Simulation summary

TiMo2S6, freestanding sheet, on the lattice of TiSn2S6 by PBEsol -> work function 5.97 eV
ordered GaTe0.25Se0.25S0.5, freestanding sheet, +2% biaxial strain in its plane by LDA -> directionally averaged hole effective mass (harmonic mean) 0.205 m₀, strain energy 7.028 meV per atom, average in-plane stress (tensile positive) 1.807 N/m
GaP [R-3m], -1.6% biaxial strain in the (10-10) plane by LDA (remark: doubtful) -> electron band mass 0.25 m₀ [measured: GaP (F-43m): electron mass 0.25 m_e (n-type, cyclotron mass, B along [100], pulsed-field cyclotron resonance)]
HfMoN2O2 [C2/m] by r2SCAN -> V/N 13.8 A^3/atom
Ta2TiC3 [P-3m1], -0.75% biaxial strain in the (11-20) plane by SevenNet-l3i5 (machine-learned potential) -> V/N 10.8 A^3/atom
Li8VO6 [R-3], -1% biaxial strain in the (0001) plane by PBE -> strain perpendicular to the (0001) plane 0.660 %
Ba2GaTaO6 [P4/mmm], +2.4% biaxial strain in the (100) plane by PBE -> min. optical phonon freq. at Γ (imag. as negative) -147.8 cm-1
Ba2AgSb [Fm-3m] by PBEsol (remark: without LO-TO splitting) -> highest phonon wavenumber at q = 0 (without LO–TO splitting) 95 cm-1
MnBiAlTe4, freestanding sheet by RPBE -> total magnetic moment per atom 0.71 μB per atom
HfPtSe4 [P2/m] by r²SCAN+D3(BJ) -> ΔE_f -0.91 eV/atom
TaPb2CGe2 [P3m1] by PET-OMat-S (machine-learned potential) (remark: without LO-TO splitting) -> highest phonon wavenumber at q = 0 (without LO–TO splitting) 741 cm-1
BaPbBr6 [R-3m] by PBEsol (remark: without LO-TO splitting) -> highest phonon wavenumber at q = 0 (without LO–TO splitting) 160 cm-1
WMo5 [P2/m] by MACE-MPA-0 (machine-learned potential) -> ΔE_f 0.00 eV/atom
Pb2C [Imma] by PBEsol -> DOS within ~0.2 eV of E_F 0.424 states/eV per atom
KBaHfBiO6 [F-43m], at 12 GPa by PBEsol+D3(BJ)-ATM -> electron band mass 0.36 m₀
VSnS4 [Cmmm], at 1 GPa by PBEsol -> first-shell S bond distance (max.) 2.872 Å, relative change in volume ΔV/V_0 -1.114 %
InAlNSb [R3m] by MACE-MPA-0 (machine-learned potential) -> V/N 22.0 A^3/atom
LiAu3 [Pm-3m] by MACE-MPA-0 (machine-learned potential) -> V/N 16.9 A^3/atom [measured: volume 15.68 Å³/atom (diffraction)]
Nd2Co3Ga9 [Cmcm] by PBE -> a 12.87 Å, cell length b 7.484 Å, length of lattice vector c 9.595 Å
ordered SnS1.5Se0.5 [Cm], Cm order with 42% unlike pairs by PBE+D3(BJ) -> density ρ 4.921 g cm⁻³, average distance from each atom to its closest neighbor 2.604 Å, a 24.28 Å, cell length b 3.708 Å, length of lattice vector c 6.412 Å, conventional unit-cell parameter β 105.2 °
CuAu-ordered In0.5Ga0.5Sb [P-4m2] by PET-OMAD-S+D3(BJ) (machine-learned potential) -> C44 30.80 GPa, Voigt-Reuss-Hill Poisson ratio ν_VRH 0.300, H_V (empirical estimate) 3.504 GPa, longitudinal sound velocity v_l (polycrystalline) 3.727 km/s, transverse wave speed c_T in a polycrystalline solid 1.991 km/s, Θ_D (elastic) 212.3 K
orthorhombic tridymite (silicon(IV) oxide) [C222_1], -1.5% uniaxial strain along [010] by PBE -> V/N 15.6 A^3/atom [measured: unstrained SiO2 (C2221): volume 15.08 Å³/atom (diffraction)]
Bi3Te2O [P-3m1] by PBE+rVV10L (remark: doubtful: it includes the strain energy of another functional's geometry) -> ΔE_f -0.32 eV/atom
τ-Ni21B6Sb2 by PBE -> total magnetic moment per atom 0.00 μB per atom
ZnSiCS [P3m1] by PBEsol -> electron band mass 0.36 m₀
tetragonal BaFe2As2 [I4/mmm], +3% biaxial strain in the (001) plane, other dimensions held by PET-OMAD-S (machine-learned potential) -> strain energy 20.35 meV per atom, avg. in-plane stress (+ = tension) 5.267 GPa
ordered Mg0.25Cd0.5Zn0.25S [P3m1], P3m1 order with 20% unlike pairs by HSE06@PBE -> theoretical band-gap energy 2.45 eV
Zn3S2Se [I-4m2], -0.5% biaxial strain in the (001) plane by r2SCAN -> a 3.855 Å, length of lattice vector c 16.54 Å, density ρ 4.583 g cm⁻³, average distance from each atom to its closest neighbor 2.356 Å, minimum distance from Zn to its nearest neighbors 2.342 Å, first-shell Zn bond distance (max.) 2.427 Å
TiNbC2 [Fd-3m] by MS2 -> theoretical band-gap energy 0.00 eV
HfV3N4 [Cmmm] by LDA -> total magnetic moment per atom 0.00 μB per atom
Pr6Mn23Bi [Fm-3m] by PBE -> ΔE_f 0.26 eV/atom
ordered HgS0.8Se0.2 [R3m] by MACE-MPA-0 (machine-learned potential) (remark: without LO-TO splitting) -> highest phonon wavenumber at q = 0 (without LO–TO splitting) 258 cm-1